DFT results

At the HSE06@PBE level, a nanosheet of SnS2 (biaxial strain ε∥ = +3%) shows a theoretical smallest direct gap of 2.561 eV.
According to DFT-LDA, LaVSe2Te2 (No. 187) has a density of states within about 0.2 eV of the Fermi level of 0.590 states/eV per atom, a spin polarisation near the Fermi level of 75.42 % and a largest spin moment on one atom of 2.268 μB.
At the r2SCAN meta-GGA level, GaSb (R-3m) shows a volume of 29.1 Å³/atom.
According to HSE06@PBE, ringwoodite (Mg2SiO4) has a theoretical band gap of 7.06 eV. When Mg2SiO4 (Pnma) is measured, the optical gap is 8.4 eV (optical absorption and reflectivity).